Calculated properties

We ran r²SCAN+rVV10 on Li2TiBr6 (space group P-31m) and found that its V/N is 24.1 Å³ per atom.
When LiMoN2 (space group R3m) is calculated with DFT-r2SCAN, the V/N is 9.7 Å³ per atom.
When InTeI (space group P21/c) is calculated with HSE06+D3, the V/N is 36.5 Å³ per atom. Measurements on InTeI (P21/c) find a volume of 38.96 Å³/atom (diffraction).
When vacancy-ordered double perovskite K2TiCl6 (space group Fm-3m) is calculated with r²SCAN+rVV10, the V/N is 25.2 Å³ per atom. As measured, it has a volume of 26.08 Å³/atom (diffraction).
When TiAg3CsS4 (space group No. 215) is calculated with r²SCAN+rVV10, the V/N is 27.6 Å³ per atom.
When PbSO4 (space group I41/a) is calculated with DFT-PBEsol, the V/N is 13.1 Å³ per atom.
When ScS (space group No. 194) is calculated with DFT-r2SCAN, the V/N is 18.0 Å³ per atom. Experiment gives ScS (Fm-3m) a volume of 17.23 Å³/atom (diffraction).
When ZrZnS2Cl2 (space group No. 164) is calculated with r²SCAN+D4, the V/N is 22.4 Å³ per atom.
When AlCaB4 (space group No. 191) is calculated with DFT-r2SCAN, the V/N is 10.0 Å³ per atom.
When BaB2S4 (space group No. 97) is calculated with r²SCAN+rVV10, the V/N is 21.2 Å³ per atom. Measurements on BaB2S4 (Cc) find a volume of 20.99 Å³/atom (diffraction).
When ZnLiI5 (space group No. 1) is calculated with DFT-r2SCAN, the V/N is 39.5 Å³ per atom.
We ran DFT-r2SCAN on Li2CdSiO4 (space group Pnma) and found that its V/N is 11.0 Å³ per atom. As measured, Li2CdSiO4 (Pnma) has a volume of 11.11 Å³/atom (diffraction).